First-principles data

When tetragonal Ta₃Al₂ (space group P4/mbm) is calculated with r2SCAN, the incompressibility is 186 GPa.
When orthorhombic C₂I (space group Pmma) is calculated with r2SCAN+rVV10, the calculated bandgap energy is 0.0 eV.
We ran r2SCAN on Li2Mg(CO3)2 (space group R-3) and found that its mass per unit volume is 2.63 g cm⁻³, its energy relative to competing phases is 18 meV per atom and its cohesive energy of the solid is 5.47 eV per atom.
We ran r2SCAN+rVV10 on tetragonal Rb₂CuCoCl₆ (space group I4/mmm) and found that its formation energy per atom is -1.5 eV per atom.
We ran r2SCAN on paraelectric LiTaO₃ and found that its net magnetic moment μ is 0.0 μ_B/atom.
When orthorhombic TlSbO₄ (space group Cmmm) is calculated with r2SCAN+rVV10, the calculated bandgap energy is 0.4 eV.
We ran a test of r2SCAN+U's magnetic order (no splitting calculated) on monoclinic KTi₂F₇ (space group P2/m) and found that its mean AM spin splitting at the HSE06 level is 0.000 eV.
When cubic LiCa₂Ag (space group Fm3̄m) is calculated with PBE, the formation energy per atom is -0.2 eV per atom.
When trigonal YbMg₂As₂ (space group P3̄m1) is calculated with r2SCAN, the incompressibility is 57 GPa.
We ran PBE on perovskite TmCrO₃ (remark: 4f moments left out) and found that its net magnetic moment μ is 0.0 μ_B/atom.
When hexagonal ordered Ta₀.₅Nb₀.₅S₂ (space group P6̄m2) is calculated with rev-vdW-DF2, the atomic volume is 19 Å^3/atom.
When cubic CsEuCl₃ is calculated with r2SCAN+rVV10, the calculated bandgap energy is 1.0 eV. In experiments on CsEuCl3 (P4/mbm), the optical gap is 2.91 eV (powder, diffuse reflectance).
When tetragonal NdPd₂O₄ (space group I4₁/a) is calculated with PBE (remark: 4f moments left out), the site magnetic moment (max.) is 0.06 μ_B, the saturation magnetic polarisation J_s is 0.03 T, the abs((N_↑ − N_↓)/(N_↑ + N_↓)) at E_F is 15 % and the energetic preference for ferromagnetism over the lowest-lying alternative ordering is 1 meV per magnetic atom.
When monoclinic Ba₂SrWO₆ (space group C2/m) is calculated with PBEsol, at 300 K with vibrations, the PBEsol volume at 300 K including vibrational effects is 15.68 Å^3/atom.
When hexagonal RbRuO₃ (space group P6₃/mmc) is calculated with r2SCAN, the net magnetic moment μ is 0.0 μ_B/atom.
We ran r2SCAN on Ba2Mn2GeAs3 (space group Pm) and found that its mass per unit volume is 5.56 g cm⁻³, its energy relative to competing phases is 82 meV per atom, its cohesive energy of the solid is 3.76 eV per atom and its DOS at the Fermi level is 0.10 per eV per atom.